Simulation summary

We ran HSE06 hybrid DFT on L12 Rh$_3$Nb ((110) biaxial strain, ε$_∥$ = +3%, ε$_⊥$ = 0) and found that its computed energy band gap is 0.00 eV.
We ran MS1 on Rh$_6$MoTa in P-6m2 and found that its N(E) within ~0.2 eV of E$_F$ is 0.632 states/eV per atom.
When CrNi2PtN in P4/mmm is calculated with r2SCAN meta-GGA (remark: doubtful: the cell and its end members may not have kept one structure), the ΔH$_{mix}$ relative to Ni$_3$PtN (Pm-3m) and Cr$_3$PtN (Pm-3m) is -137.4 meV per atom.
We ran r2SCAN+D3(BJ) on VHfSe$_3$Te in P3m1 (remark: without LO-TO splitting) and found that its maximum zone-center phonon frequency (no LO-TO splitting) is 251 1/cm.
When ordered Cd$_{0.5}$Hg$_{0.5}$Se$_{0.5}$Te$_{0.5}$ in R3m is calculated with GAM, the atomic volume is 35.6 Å³ per atom.
When ordered In$_{0.5}$Al$_{0.5}$P$_{0.75}$As$_{0.25}$ in Pmm2 is calculated with r2SCAN meta-GGA, the a is 4.046 angstrom, the cell length b is 4.059 angstrom, the unit cell dimension c is 11.50 angstrom, the calculated density is 3.969 g/cm^3 and the average distance from each atom to its closest neighbor is 2.459 angstrom.
We ran rVV10 on Mo$_2$WTaS$_8$ in P3m1 and found that its atomic volume is 18.9 Å³ per atom.
When BaPdO3 in P63mc (+1.2% uniaxial strain along [11-20]) is calculated with B3PW91, the computed smallest valence-to-conduction band gap at the same k-point is 3.775 eV.
When Sc$_3$MgN in Pm-3m is calculated with OFR2, the atomic volume is 18.1 Å³ per atom.
When Bi$_4$MgO$_8$ in P-1 ((001) in-plane biaxial strain of +2%) is calculated with PET-OMAD-S+D3(BJ) (machine-learned potential), the lowest optical phonon frequency at Γ (imaginary shown as negative) is 54.82 1/cm.
We ran r2SCAN meta-GGA on ZnAu$_2$CaSr in Imm2 (+2% axial strain along [001] at fixed cross-section) and found that its lowest optical phonon frequency at Γ (imaginary shown as negative) is 53.54 1/cm.
We ran SevenNet-l3i5 (machine-learned potential) on GeRu$_2$O$_6$ in P-31m (fixed PbRu$_2$O$_6$ cell) and found that its lowest optical phonon frequency at Γ (imaginary shown as negative) is -192.4 1/cm.
We ran r2SCAN meta-GGA on Ni3Zn3Al in R-3m and found that its E$_{form}$ is -0.28 eV per atom.
When Zn$_3$Sb$_6$Se$_2$S in Cm is calculated with HSE06+D3(BJ), the m$_e$* is 0.22 mₑ.
We ran HSE12s on NSe in C2/c (at 1 GPa) and found that its computed energy band gap is 2.65 eV.
When Ga2AlN3 in P3m1 is calculated with r2SCAN meta-GGA, the computed energy band gap is 2.78 eV. Measurements on Ga2AlN3 (alloy, P63mc) find a band gap of 4.09 eV (film, photoluminescence peak).